DFT results

[rev-vdW-DF2] WMoS2Te2, sheet, +2.4% biaxial strain in its plane: calculated smallest direct gap = 1.023 eV
[HSE06@PBE] Ta2O5 [Cmmm], at 5 GPa: calculated smallest direct gap = 4.609 eV; vs lab value: Ta2O5 (Amm2) at ambient pressure: band gap 4.0 eV (powder, diffuse reflectance)